AuTl2 (I4/mcm): theory against experiment

Lattice constant c
- calculated, r²SCAN: 5.697 Å
- calculated, GGA-PBEsol: 5.631 Å
- calculated, GGA-PBE: 5.725 Å
- experiment: 5.55 Å (CuAl2 type (C16), metastable, splat cooled)
- experiment: 5.6 Å (diffraction)

Superconducting temperature
- calculated, anisotropic Eliashberg theory in PBEsol: 2.1 K
- calculated, anisotropic Eliashberg theory in r²SCAN: 2.7 K
- calculated, isotropic Eliashberg theory in PBEsol: 2.1 K
- calculated, isotropic Eliashberg theory in r²SCAN: 2.7 K
- experiment: 4.2 K (CuAl2 type (C16), metastable, splat cooled)

Band gap
- calculated, GGA-PBE: 0.00 eV
- calculated, r²SCAN: 0.00 eV
- calculated, LAK: 0.00 eV
- calculated, PBE+D3(BJ): 0.00 eV
- calculated, optB88-vdW: 0.00 eV
- calculated, GGA-PBEsol: 0.00 eV
- experiment: 0 eV (CuAl2 type (C16), metastable, a metal, no gap)

Lattice constant a
- calculated, GGA-PBEsol: 7.192 Å
- calculated, GGA-PBE: 7.453 Å
- calculated, r²SCAN: 7.339 Å
- experiment: 7.26 Å (diffraction)
- experiment: 7.07 Å (CuAl2 type (C16), metastable, splat cooled)

Volume
- calculated, PET-OMAD-S (machine-learned potential): 24.28 Å³/atom
- calculated, SevenNet-0 (machine-learned potential): 26.83 Å³/atom
- calculated, GGA-PBE: 26.49 Å³/atom
- calculated, GGA-PBEsol: 24.27 Å³/atom
- calculated, r²SCAN: 25.59 Å³/atom
- experiment: 24.60 Å³/atom (diffraction)